Experiment gives NaCdAs (Pnma) a volume of 22.71 Å³/atom (diffraction). NaCdAs [#187] was studied in mBEEF, where its volume equals 25.9 Å^3/atom.

Within GFN1-xTB (tight binding), Ti3O [R-3c] (remark: without LO-TO splitting) is found to have an ω_max(Γ) of 307 cm^-1.

Within r²SCAN, SrZn2AgGa [I4mm] is found to have a ρλ product along [001] of 15.76 10⁻¹⁶ Ω m².

K2CdBr2Cl2 [C2/m] (-2.25% biaxial strain in the (001) plane, other dimensions held) was studied in PBEsol, where its softest optical mode frequency at q = 0 (negative if unstable) equals 54.57 cm^-1.

Within r²SCAN, Li2YAlO4 [I-42m] (on the lattice of Li2LaAlO4) is found to have a calculated minimum direct band gap of 5.459 eV.

Ba2AgCu [R3m] was studied in PBEsol, where its volume equals 36.5 Å^3/atom.

Within r²SCAN+D3(BJ), Ca4Mg4SeSTe6 [#6] is found to have a CBM effective mass of 0.27 m0.

Within LDA, CdPbSSe [#187] (at the lattice parameters of MgPbSSe) is found to have a softest optical mode frequency at q = 0 (negative if unstable) of 38.01 cm^-1.

Cs2NaTaSe4 [#121] was studied in r²SCAN, where its ε(0) equals 7.5.

Within HSE06, Ti3Pt [#223] ((111) in-plane biaxial strain of -1%) is found to have a softest optical mode frequency at q = 0 (negative if unstable) of 117.6 cm^-1.

Within HSE06, CuZnSn2Sb4 [I-4] (at 4.5 GPa) is found to have a volume of 28.4 Å^3/atom.

Within r²SCAN, Cs2KRbAu4Se4 [#44] (uniaxial strain ε = -1% along [100]) is found to have a maximum first-shell Se–neighbour separation r_max of 2.443 Å and a mean transverse strain ε_trans of 0.040 %.

CoNi2InSb [P3m1] was studied in PBEsol+DMFT, where its maximum PM-phase persistent d-shell moment equals 0.399 Bohr magnetons, its maximum equal-time d-shell moment equals 1.439 Bohr magnetons and its quasiparticle mass renormalization equals 1.585.

Within PET-OMat-S (machine-learned potential), In4GaAs2P3 [R3m] is found to have a stiffness matrix element C44 of 26.58 GPa, a Poisson's ratio (Hill) of 0.272, an empirically estimated Vickers hardness of 4.484 GPa, a v_L (polycrystal) of 4.434 km s⁻¹, a v_t (polycrystal) of 2.481 km s⁻¹ and a Debye temperature (elastic) of 275.6 K.

Within PBEsol, TaAg3Zn2 [#123] is found to have a ρ_0λ within the basal plane of 7.795 10⁻¹⁶ Ω m², a ρλ product along [001] of 16.67 10⁻¹⁶ Ω m², a Poisson's ratio (Hill) of 0.368, a v_L (polycrystal) of 4.060 km s⁻¹, a v_t (polycrystal) of 1.855 km s⁻¹ and a Debye temperature (elastic) of 248.4 K.

LaZnSn2 [P4/nmm] was studied in SevenNet-0 (machine-learned potential), where its stiffness matrix element C44 equals 4.77 GPa, its Poisson's ratio (Hill) equals 0.407, its v_L (polycrystal) equals 2.986 km s⁻¹, its v_t (polycrystal) equals 1.180 km s⁻¹ and its Debye temperature (elastic) equals 133.8 K.